- YLiF4 (I41/a): optB86b-vdW bulk modulus K 84 GPa; vs experiment: bulk modulus = 80 GPa (equation-of-state fit to experimental data)
- AuLaSb2 (P4/nmm): GGA-PBE bulk modulus K 65 GPa